First-principles data

Crystal, Symmetry, System, Method, Cell volume per atom [Å^3/atom], experiment
Zr6MnTe2, P-62m, +3% biaxial strain in the (10-10) plane, DFT (PBE), 22.1, -
Ti3VCN3, Amm2, -, SCAN, 9.4, -
ordered Mg0.6Zn0.4O, I4/mmm, -, DFT (PBEsol), 9.5, -
K2NiF4-type Sr2SnO4, I4/mmm, -, CHGNet 0.3.0 (machine-learned potential), 15.4, -
Sn2Ge2SeTe3, Cm, +1.5% uniaxial strain along [001], PET-OMat-S (machine-learned potential), 30.0, -
PbSiC2, P-4m2, -, PET-OMAD-S (machine-learned potential), 13.8, -
LaLuAl2O6, I-42m, at 12 GPa, DFT (r2SCAN), 9.8, -
InGa2Al2As5, R3m, -, DFT (PBEsol), 23.8, -
SrMg2, Fd-3m, -, PET-OMAD-S (machine-learned potential), 30.6, SrMg2 (P63/mmc): volume = 31.40 Å³/atom (diffraction)
ordered InP0.2As0.8, I-4m2, +1.5% biaxial strain in the (001) plane, DFT (PBE), 29.4, -
Li2Cd2NAs, R3m, at 5 GPa, DFT (PBEsol), 15.2, -
Sc2InN3, C2/m, -, DFT (PBEsol), 11.7, -
NaLiCo2O4, Pmm2, -0.8% uniaxial strain along [001], DFT (PBEsol), 9.4, -
SiO2, C2/c, -0.75% biaxial strain in the (001) plane, Vashishta (force field), 14.1, unstrained SiO2 (C2/c): volume = 17.22 Å³/atom (diffraction)
La2Ag4ZnGa, R-3m, -, DFT (PBE), 22.9, -
stannite Cu2HgSiTe4, I-42m, -, DFT (r2SCAN), 28.0, -
ZrNbN2, Imma, -, DFT (PBE), 11.5, -
CdI2-type PdTe2, -, -2% uniaxial strain along [1-100], DFT (PBEsol), 23.8, "unstrained PdTe2 (P-3m1): volume = 23.90 Å³/atom (113 K, diffraction)"
YVZr2, P3m1, -, DFT (PBE), 23.1, -
Au2HgPb, P-6m2, at 0.5 GPa, DFT-LDA, 22.7, -
MgGeN2, P3m1, at 2 GPa, WC, 11.9, -
Nb2O5, Cmmm, -, DFT (PBE), 14.2, Nb2O5 (C2/c): volume = 11.91 Å³/atom (diffraction)
Hf3V2N5, Immm, -, DFT (PBEsol), 10.3, -
ordered MoSe1.5Te0.5, P3m1, -1.5% uniaxial strain along [11-20], r2SCAN+D3(BJ), 21.4, -
D022 TaPd3, I4/mmm, -, PET-MAD-S 1.6 (machine-learned potential), 15.2, volume = 15.01 Å³/atom (diffraction)
TiWVC2, R3m, +2.4% biaxial strain in the (0001) plane, PET-MAD-S 1.6 (machine-learned potential), 11.5, -
MoSiC2, P-4m2, -, RPBE, 12.1, -
CdBiO2Cl, Cmcm, -, DFT (PBEsol), 17.8, "CdBiO2Cl (P21/m): volume = 18.65 Å³/atom (293 K, diffraction)"
Sr2TiSnO6, I4/m, -4.5% biaxial strain in the (100) plane, MACE-MPA-0 (machine-learned potential), 12.2, -
NaCuBr2, P4/mmm, -, PET-MAD-S 1.6 (machine-learned potential), 22.1, -
LiAgGa2Si2, P-3m1, -, DFT (PBE), 17.9, -
ordered Ge0.5Si0.5C, P-4m2, -2.25% biaxial strain in the (001) plane, DFT-LDA, 10.5, -